First-principles data

wurtz-stannite MgCu$_2$SiS$_4$, biaxial ε$_∥$ = -1.2%, (010) plane by sX-LDA => calculated minimum direct band gap 3.087 eV [lab value: unstrained MgCu2SiS4 (Pmn21): optical gap 3.2 eV (at an unstated temperature, by diffuse reflectance)]
Mg$_4$TaNbN$_6$ (C2) by AM05 => conduction-band effective mass 0.39 m_0
skippenite (Bi$_2$Se$_2$Te) (R-3m), biaxial ε$_∥$ = -0.75%, (0001) plane by rVV10 => strain energy 0.792 meV/atom, mean in-plane stress σ$_∥$ (positive = tensile) -0.531 GPa
cubic cadmium selenide (F-43m), under uniaxial strain of +1.5% in the [110] direction by r²SCAN => strain energy 0.866 meV/atom, stress along the uniaxial loading direction (positive for tension) 0.640 GPa
ScTaO$_4$ (scandium tantalate) (P2$_1$/c) by HSE (remark: doubtful: it includes the strain energy of another functional's geometry) => formation enthalpy -3.3 eV atom⁻¹
Pt$_5$Ag$_3$ (R-3m) by PET-MAD-S 1.6 (machine-learned potential) => formation enthalpy 0.0 eV atom⁻¹
AgAlTe$_2$ (silver aluminum telluride) (Pmn2$_1$) by r²SCAN => lattice constant a 4.428 angstrom, unit cell dimension b 8.918 angstrom, lattice parameter c 6.290 angstrom, ρ 5.215 g/cm^3, nearest-neighbor distance averaged over all atoms 2.614 angstrom, minimum first-shell distance around Al 2.517 angstrom
Y$_2$SeH$_4$ (R-3m) by MACE-MPA-0 (machine-learned potential) => lowest q = 0 optical phonon frequency ν$_{opt}$ (minus sign if imaginary) 102.6 cm⁻¹
stannite copper zinc germanium selenide, with the lattice vectors of Cu$_2$ZnSnSe$_4$ by HSE03 => calculated band gap E$_g$ 0.5 eV [lab value: unstrained Cu2ZnGeSe4 (phase not stated): band gap 1.63 eV (direct)]
HfRhPtAl (I-4m2) by optB86b-vdW => near-Fermi-level density of states (DOS, window half-width ≈ 0.2 eV) 0.220 states/eV per atom, average v$_F$ 3.712 10⁵ m/s
CuAlSeTe (I2$_1$2$_1$2$_1$) by HSE => lattice constant a 5.853 angstrom, unit cell dimension b 5.885 angstrom, lattice parameter c 11.50 angstrom, ρ 4.983 g/cm^3, nearest-neighbor distance averaged over all atoms 2.483 angstrom, mean bond length at the Al site for 4-fold coordination 2.517 angstrom
Zr$_2$TiS$_3$H$_3$I$_3$ (Cm) by r2SCAN+D3(BJ)-ATM => conduction-band effective mass 1.24 m_0
Ga$_2$O$_3$ (gallium(III) oxide) (R-3), at 6 GPa by rMS-RPBEl => calculated band gap E$_g$ 3.1 eV [lab value: Ga2O3 (C2/m) at ambient pressure: band gap 4.9 eV (bulk)]
TaNbB$_4$ (Pmma), superlattice with a 2 + 2 repeat by sX-LDA => calculated band gap E$_g$ 0.0 eV
CdI2-type hafnium diselenide, biaxial ε$_∥$ = -3.6%, (0001) plane by r2SCAN+D3(BJ) => lowest q = 0 optical phonon frequency ν$_{opt}$ (minus sign if imaginary) 103.1 cm⁻¹, directionally averaged lattice thermal conductivity κ$_L$ at room temperature 11.57 W m-1 K-1, basal-plane (⊥ c) lattice thermal conductivity at room temperature 16.42 W m-1 K-1, orientation-averaged phonon thermal conductivity at room temperature for isotopically pure material 11.75 W m-1 K-1
Ta$_2$NbAsB$_2$ (Amm2), with the lattice vectors of Ta$_2$NbAsP$_2$ by LDA (VWN) => near-Fermi-level density of states (DOS, window half-width ≈ 0.2 eV) 0.763 states/eV per atom
GeSi$_2$ (P-3m1), at 2 GPa by GFN1-xTB (tight binding) => calculated band gap E$_g$ 0.4 eV
Hg$_3$Al$_3$Sb$_3$SO$_2$ (Cm) by r2SCAN-L (remark: doubtful) => harmonic mean of the directional hole effective masses 0.361 m_0
Cd$_2$Zn$_4$Se$_3$Te$_3$ (P3m1) by HSE => calculated band gap E$_g$ 0.9 eV
TiWP2 (P-3m1) by GGA-PBEsol (remark: doubtful) => intraband plasma frequency ω$_p$ (isotropic average) 3.232 eV, intraband plasma frequency ω$_p$ (E ∥ ab) 3.354 eV, Drude plasma frequency for light polarized along c 2.971 eV
Ru$_2$Pt (P-6m2) by vdW-DF3-opt1 => near-Fermi-level density of states (DOS, window half-width ≈ 0.2 eV) 1.048 states/eV per atom
HfTiGe$_2$ (R-3m) by GGA-PBEsol => bulk modulus 122 GPa
KNa$_3$Te$_2$ (P-4m2) by AM05 => G$_H$ 9.16 GPa, aggregate Young's modulus Y (VRH) 23.71 GPa, elastic stiffness coefficient c$_{11}$ 32.01 GPa, elastic stiffness coefficient c$_{12}$ 13.00 GPa, elastic stiffness coefficient c$_{13}$ 12.33 GPa
L12 PtCo$_3$ by PET-OMat-S (machine-learned potential) => G$_H$ 100.5 GPa, aggregate Young's modulus Y (VRH) 234.8 GPa, elastic stiffness coefficient c$_{11}$ 200.0 GPa, elastic stiffness coefficient c$_{12}$ 77.04 GPa, elastic stiffness coefficient c$_{44}$ 139.6 GPa, VRH Poisson's ratio 0.169
Lu$_2$O$_2$Se (lutetium oxyselenide) (P-3m1) by GGA-PBEsol => volume per atom 16 A^3/atom
TaIr2 (Cmcm) by vdW-DF-C09 => calculated band gap E$_g$ 0.0 eV
CaMg$_2$SbAs (P3m1) by GGA-PBEsol => elastic stiffness coefficient c$_{33}$ 77.10 GPa, elastic stiffness coefficient c$_{44}$ 35.49 GPa, VRH Poisson's ratio 0.228, v$_L$ (polycrystal) 4.878 km/s, transverse elastic wave velocity in the polycrystal 2.896 km/s, elastic-constant Debye temperature T$_D$ 324.9 K
Pd2Zn3 (R-3m) by GGA-PBEsol (remark: without LO-TO splitting) => maximum zone-center phonon frequency (no LO-TO splitting) 214 cm⁻¹
LaYGa$_2$In$_2$ (P-3m1) by GGA-PBEsol => volume per atom 23 A^3/atom
CaLaRhCo (Amm2) by MACE-MPA-0 (machine-learned potential) (remark: doubtful: it relaxed to a cell whose proportions differ from the given one's by over 8%) => formation enthalpy -0.3 eV atom⁻¹
In$_3$Ga$_2$N$_4$As (R3m) by HSE => calculated band gap E$_g$ 0.0 eV
PtTiTe$_3$S (P3m1) by rVV10 => net spin moment 0.0 μB per atom